First-principles data

Crystal; Symmetry; Case; Functional; Mean atomic volume [A^3/atom]; lab value
ordered BaZr0.5Ti0.5O3; P4mm; -; MACE-MPA-0+D3(BJ) (machine-learned potential); 14.2; -
B1 InN; -; (001)-plane biaxial strain: +1.6%; DFT (PBEsol); 12.7; unstrained InN (P63mc): volume = 15.39 Å³/atom (diffraction)
CdHgSe2; R3m; -; r2SCAN meta-GGA; 29.3; -
Pt2NiGe2; Amm2; under 7.5 GPa; DFT (PBE); 14.9; -